[GW (G0W0@PBE)] zinc silicon nitride (space group P3m1), +2% biaxial strain parallel to (10-10): theoretical band gap = 1.80 eV
[HSEsol] zinc-blende beryllium telluride: theoretical band gap = 2.54 eV; vs experiment: band gap 2.7 eV (zincblende)
[DFT (PBEsol)] rock-salt NaCl, uniaxially strained by -0.8% along [110]: softest optical mode frequency at q = 0 (negative if unstable) = 170.5 cm-1
[GW (G0W0@PBEsol)] cubic gallium monoarsenide, uniaxially strained by -1.5% along [110], zero transverse strain: theoretical band gap = 1.35 eV; vs experiment: unstrained GaAs (zincblende, F-43m): band gap 1.43 eV
[DFT (PBEsol)] CaAlSiH (space group P3m1) (remark: doubtful: the gap is so narrow that the bands may be crossed or inverted): theoretical direct band gap = 1.145 eV
[DFT (PBE)] rock-salt rubidium chloride (space group Fm-3m): V/N = 37.6 A^3/atom; vs experiment: volume 35.63 Å³/atom (diffraction)
[DFT-LDA] ordered Zr0.5Hf0.5N (space group R-3m): V/N = 11.4 A^3/atom
[PET-OMat-S (machine-learned potential)] w-boron nitride, +1.6% biaxial strain in (11-20), no Poisson relaxation: energy relative to the unstrained structure = 9.112 meV/atom, half-trace of the in-plane stress tensor (compression negative) = 14.77 GPa
[DFT (PBEsol)] macedonite (lead(II) titanate), -2% biaxial strain parallel to (001): lattice parameter a = 3.784 Å, density = 7.715 g/cm^3, mean distance to the closest neighbouring atom = 1.976 Å, maximum distance from O to its first-shell neighbors = 1.954 Å, relative change in the (001) interplanar spacing = 6.917 %; vs experiment: unstrained PbTiO3 (P4mm): density 7.9 g/cm³ (single crystal); unstrained PbTiO3 (tetragonal perovskite, P4mm): a = 3.904, c = 4.15 Å (298 K)
[DFT (PBEsol)] fluorite cadmium difluoride (space group Fm-3m), +1.6% biaxial strain parallel to (001): softest optical mode frequency at q = 0 (negative if unstable) = 201.6 cm-1
[DFT (PBEsol)] cubic spinel zinc orthosilicate: softest optical mode frequency at q = 0 (negative if unstable) = 94.61 cm-1, average lattice thermal conductivity at 300 K = 8.646 W/(m·K), average κL at 300 K (isotopically pure) = 8.828 W/(m·K)
[DFT-LDA] SrAg2Sn2 (space group I4/mmm): theoretical band gap = 0.00 eV